Compound & Space group & System & Theory & Remark & Result & lab value \\
\hline
InAl3O6 & R3 & +2% biaxial strain in the (0001) plane & revTPSS & - & V/N 9.8 Å³ per atom & - \\
Pt₄S₃Se₅ & #156 & -0.8% equibiaxial strain in (0001) & PBE+D3(BJ) & - & average DOS within approximately ±0.4 eV of the Fermi level 0.210 states/eV per atom; E_strain 1.576 meV atom⁻¹; mean biaxial stress (tension positive) -1.673 GPa & - \\
Pb₂MnMoO₆ & #12 & - & r2SCAN meta-GGA & - & maximum local spin moment 4.470 Bohr magnetons & - \\
VSiC₂ & #115 & - & r2SCAN meta-GGA & doubtful & spin polarization P close to the Fermi level 96.65 % & - \\
merenskyite (palladium ditelluride) & - & -3% equibiaxial strain in (0001) & r2SCAN meta-GGA & - & calculated electronic band gap 0.00 eV & unstrained PdTe2 (C6, P-3m1): band gap = 0 eV (a metal, no gap) \\
Sr₂RuSnO₆ & #123 & at p = 8 GPa & DFT (PBE) & not the ground state & change in cell volume -4.633 % & - \\
NbW₂ & #164 & - & DFT (PBEsol) & - & average DOS within approximately ±0.2 eV of the Fermi level 0.440 states/eV per atom; average Fermi velocity 8.021 10⁵ m/s & - \\
wurtzite BeSe & P63mc & - & DFT-LDA & - & elastic stiffness constant C33 197.0 GPa; elastic stiffness constant C44 49.23 GPa & - \\
sodium iodide & #225 & at p = 3 GPa & DFT-LDA & - & calculated minimum direct band gap 4.004 eV & NaI (Fm-3m) at ambient pressure: band gap = 5.9 eV (at an uncertain temperature) \\
PtNi3SiGe3 & Pm & - & vdW-DF2 & - & formation energy -0.14 eV/atom & - \\
Sr3ZrTi2O9 & P4/mmm & +2% biaxial strain in the (110) plane, other dimensions held & DFT (PBEsol) & - & me* 0.63 mₑ & - \\
BaSrZr2O6 & Imm2 & -1% biaxial strain in the (010) plane & DFT (PBEsol) & - & distance from Ba to its farthest first-shell neighbor 3.187 angstrom; perpendicular strain ε⊥ along the (010) normal 0.597 % & - \\
graphite (C) & P63/mmc & - & r2SCAN+rVV10 & - & total energy with respect to the R-3m structure (form 1) 2.49 meV atom⁻¹ & - \\
Al₃PAsSb & #156 & under +0.75% shear between [0001] and [11-20] & PET-OMAD-S (machine-learned potential) & - & E_strain 0.127 meV atom⁻¹; σ_shear 0.227 GPa & - \\
ScBiFe2O6 & R3 & - & r2SCAN meta-GGA & - & average DOS within approximately ±0.2 eV of the Fermi level 0.558 states/eV per atom; spin polarization P close to the Fermi level -28.04 %; maximum local spin moment 3.827 Bohr magnetons & - \\
SrCaScReO₆ & #216 & - & DFT (PBEsol) & - & formation energy -2.72 eV/atom & - \\